Mg2Cu3Au (R-3m) was studied in GGA-PBE, where its calculated band gap equals 0.00 eV. orthorhombic Cu$_3$Sn (Pmmn) (biaxially strained by -1.6% in the (001) plane) was studied in GGA-PBE, where its calculated band gap equals 0.00 eV. Experimentally, unstrained Cu3Sn (Cmcm) has a band gap of 0 eV (metallic, no gap). Within DFT-LDA, trigonal GaAlN$_2$ (P3m1) (50% unlike-species pairs, P3m1 ordering) is found to have a calculated band gap of 3.02 eV. Within HSE, monoclinic Sc$_3$Zn$_2$CdGa$_3$O$_{12}$ (Cm) (uniaxial strain ε = -1% along [010]) is found to have a calculated band gap of 3.91 eV. Within revPBE, Cd4SSeTe2 (P3m1, No. 156) (uniaxially strained by -2% along [0001]) is found to have a calculated band gap of 0.41 eV. Within HSE06@PBE, tetragonal Mg$_3$F$_2$Br$_4$ (I4/mmm) is found to have a calculated band gap of 4.53 eV. ErNbO4 (I-4m2) (+2% biaxial strain in the (001) plane, other dimensions held) was studied in GGA-PBEsol, where its calculated band gap equals 0.00 eV. rock-salt silver chloride was studied in HSE06@PBE, where its calculated band gap equals 2.34 eV. In the lab, it shows a band gap of 3.2 eV (298 K). α-lead dioxide (Pbcn) was studied in HSE, where its calculated band gap equals 0.16 eV. In experiments on PbO2 (β, P42/mnm), the optical gap is 1.7 eV. tetragonal Ge$_2$ZnO$_3$ (P4mm) (constrained to the Sn$_2$ZnO$_3$ lattice) was studied in DFT-LDA, where its calculated band gap equals 0.86 eV. Within LAK, MgIrSb2 (R3m) is found to have a calculated band gap of 0.00 eV. orthorhombic YZr$_2$Ni$_3$Al$_3$ (Imm2) was studied in GGA-PBE, where its calculated band gap equals 0.00 eV. Within GW (G0W0@PBE), wurtzite GaN (P63mc) is found to have a calculated band gap of 2.84 eV. In experiments on GaN (P63mc), the band gap is 3.4 eV (wurtzite, at Γ). Within GGA-PBE, trigonal SnSi$_7$C$_8$ (P3m1) (biaxially strained by +1.2% in the (0001) plane) is found to have a calculated band gap of 0.98 eV. Within DFT-LDA, RbCaBr2I (Pmma) (-1.2% uniaxial strain along [001]) is found to have a calculated band gap of 3.22 eV. HfZr2TiO8 (Cm) was studied in GGA-PBEsol, where its calculated band gap equals 2.89 eV.